Computed values

Compound & Space group & Case & Theory & Remark & Result & expt. \\
\hline
Sb$_3$AsS$_6$ & #4 & spin polarisation off & r2SCAN+rVV10 & - & formation energy -0.27 eV/atom & - \\
ScVO4 & P2/c & - & r2SCAN+rVV10 & - & volume 10.1 Å³/atom & ScVO4 (I41/amd): volume 11.72 Å³/atom (diffraction) \\
IrO3 & Im-3 & - & r2SCAN & - & shear modulus 92 GPa; Young's modulus 220 GPa & - \\
B$_4$Se$_3$S$_3$ & #190 & - & optB86b-vdW & - & formation energy -0.21 eV/atom & - \\
calcium sulfite & #14 & - & r2SCAN & - & bulk modulus 61 GPa & - \\
Cd$_{14}$GeTe$_{16}$ & #1 & (0 1 $\bar{1}$)-oriented surface & r2SCAN+rVV10 & may be polar & surface energy 0.42 J/m2 & - \\
RuOsTe$_4$ & #14 & start: HSE06 & GW (G0W0@HSE06) & - & calculated band gap 0.46 eV & - \\
Zr2Bi & I4/mmm & (116) surface & r2SCAN+rVV10 & - & work function 3.68 eV & - \\
AuTlSb & #33 & - & r2SCAN+rVV10 & - & bulk modulus 62 GPa & - \\
Bi$_2$CoO$_4$ & #114 & - & r2SCAN+U & - & magnetic moment 0.00 μB/atom & - \\
Mg$_{10}$Sb$_2$Te$_7$ & #166 & - & r2SCAN+rVV10 & - & calculated band gap 0.82 eV & - \\
Li$_2$Mg$_2$Te$_3$ & #63 & - & r2SCAN & - & formation energy -1.04 eV/atom & - \\
Ba$_5$BeB$_2$N$_6$ & #123 & - & r2SCAN+rVV10 & - & magnetic moment 0.00 μB/atom & - \\
BaLaF$_5$ & #15 & element: F, temperature: 800, vacancies: 0 & PET-MAD corrected by r2SCAN+U, by classical dynamics & an upper limit, from simulated cells that differ widely & log ionic conductivity of F (or its upper limit) at 800 K in the perfect crystal -2.60 log₁₀ of S/cm & - \\
NaLa4In2N3 & R-3m & - & r2SCAN & - & formation energy -1.01 eV/atom & - \\
Mg$_2$ZnTe$_3$O$_{12}$ & #162 & - & HSE06 & - & volume 11.5 Å³/atom & - \\
Ca$_3$HgZn$_2$Al$_{10}$Te$_{20}$ & #1 & - & G0W0@r2SCAN (with r2SCAN's spin-orbit coupling added) & - & calculated least direct gap by G0W0 with spin-orbit coupling 2.72 eV; calculated excess of the least direct gap over the band gap by G0W0 with spin-orbit coupling 0.14 eV & - \\
Zr3TlC2 & P63/mmc & - & r2SCAN & - & mean surface energy of the equilibrium shape 1.89 J/m²; share of the equilibrium shape on its main form of face 34 %; flatness of the equilibrium shape 1.04; elongation of the equilibrium shape 1; sphericity of the equilibrium shape 0.91; formation energy of a 5 nm particle -0.607 eV per atom & - \\
CaPd$_2$O$_5$ & #55 & - & r2SCAN & - & density 6.03 g/cm³; energy above competing phases 75 meV/atom; cohesive energy 4.23 eV/atom & - \\
Sc$_6$Ti$_{21}$C$_{26}$ & #225 & - & r2SCAN & the magnetic order is undecided & largest atomic moment 0.03 μB; magnetisation 0.02 T; size of the spin polarisation at Fermi level 3 % & - \\
Al2O3 & R-3m & - & r2SCAN & - & volume 10.8 Å³/atom & Al2O3 (R-3c): volume 8.47 Å³/atom (300 K, diffraction) \\
NaGaTi2O6 & Cmcm & - & G0W0@r2SCAN & - & calculated band gap by G0W0 5.39 eV & - \\
Si16C15O & Pm & - & r2SCANh & - & calculated band gap 0.83 eV & - \\
Mg$_7$Fe$_2$O$_9$ & #12 & - & r2SCAN+U & - & bulk modulus 169 GPa & - \\